| Compound | Symmetry | System | Theory | Remark | Maximum zone-center phonon frequency (no LO-TO splitting) [cm-1] | observed |
|---|---|---|---|---|---|---|
| W$_{2}$V$_{5}$Ti | I4/mmm | - | PET-MAD-S 1.6 (machine-learned potential) | without LO-TO splitting | 280 | - |
| ScSi2 | P21/m | on the lattice of TiSi2 | HSE06 hybrid DFT | without LO-TO splitting | 508 | - |
| ordered Zr$_{0.5}$Ti$_{0.5}$Te$_{2}$Br$_{2}$ | C2 | - | MACE-MPA-0+D3(BJ) (machine-learned potential) | without LO-TO splitting | 223 | - |
| L21 AlNi$_{2}$Ta | - | +1% biaxial strain in the (001) plane, other dimensions held | PET-MAD-S 1.6 (machine-learned potential) | without LO-TO splitting | 282 | - |
| RbO$_{3}$ | P2$_{1}$ | - | MACE-MPA-0 (machine-learned potential) | doubtful: it relaxed to a cell whose proportions differ from the given one's by over 8%; without LO-TO splitting | 970 | - |
| Ag$_{3}$TiS$_{4}$ | P$\bar{4}$3m | - | MACE-MPA-0 (machine-learned potential) | without LO-TO splitting | 332 | - |
| CsVOBrCl3 | P1 | - | r2SCAN meta-GGA | without LO-TO splitting | 1064 | - |
| Li4CuNI2 | Immm | - | rev-vdW-DF2 | without LO-TO splitting | 625 | - |
| CuRu$_{2}$W | Cmcm | - | GGA-PBEsol | without LO-TO splitting | 257 | - |
| Sn$_{4}$Ge$_{7}$Si | P3m1 | -3% biaxial strain in the (0001) plane | r2SCAN meta-GGA | without LO-TO splitting | 374 | - |
| 3R β-CuCNS | R3m | - | GGA-PBEsol | without LO-TO splitting | 2191 | highest zone-centre phonon = 2173 cm⁻¹ (3-layer polytype, powder, Raman) |
| B20 PtAl | P213 | -1.6% biaxial strain in the (111) plane | r2SCAN meta-GGA | without LO-TO splitting | 357 | - |
| B19 AuTi | - | - | r2SCAN meta-GGA | without LO-TO splitting | 210 | - |
| In4AlGaN6 | No. 6 | uniaxial strain ∥ [100]: +2%, transverse dimensions constant | GFN1-xTB (tight binding) | without LO-TO splitting | 471 | - |
| In5N4 | R-3m | - | r2SCAN+D3(BJ) | without LO-TO splitting | 540 | - |
| ordered Ba$_{0.25}$Sr$_{0.75}$O | Pm$\bar{3}$m | at 2 GPa | r2SCAN meta-GGA | without LO-TO splitting | 309 | - |
| CH$_{4}$ | I$\bar{4}$3m | at 1.5 GPa | vdW-DF-C09 | without LO-TO splitting | 3048 | - |
| SnMgLi$_{2}$S$_{4}$ | P2/m | on the lattice of Li2MgSnSe4 | r2SCAN meta-GGA | without LO-TO splitting | 321 | - |
| CdZn$_{2}$BeTe$_{4}$ | Pm | - | r2SCAN meta-GGA | without LO-TO splitting | 426 | - |
| ordered Mg$_{0.5}$Cd$_{0.25}$Zn$_{0.25}$Se | P$\bar{4}$2m | on the lattice of Mg2CdZnS4 | PBEsol+U | without LO-TO splitting | 366 | - |
| SnPd$_{5}$ | C2/m | -1.5% biaxial strain in the (010) plane | PET-OMat-S (machine-learned potential) | without LO-TO splitting | 206 | - |
| BeS | P$\bar{3}$m1 | -1% biaxial strain in the (0001) plane | rVV10 | without LO-TO splitting | 596 | - |
| Hf2NiAl | Pmm2 | - | HSE06 hybrid DFT | without LO-TO splitting | 338 | - |
| CaSiTeO$_{6}$ | P$\bar{6}$c2 | +4.5% uniaxial strain along [0001] | r2SCAN meta-GGA | without LO-TO splitting | 823 | - |